Calculated properties

We ran the RPA on the volume (on PBEsol's orbitals) on ellisite (AsS3Tl3) and found that its RPA equilibrium volume is 26.63 Å3/atom. In the lab, it shows a volume of 26.41 Å³/atom (diffraction). When Ba2Ca2Fe4O9 [No. 139] (transition: Néel) is calculated with PBE force theorem, the force-theorem Weiss temperature is -973 K, the magnon bandwidth W (force theorem) is 216 meV and the magnon velocity from the magnetic force theorem is 69.4 km/s.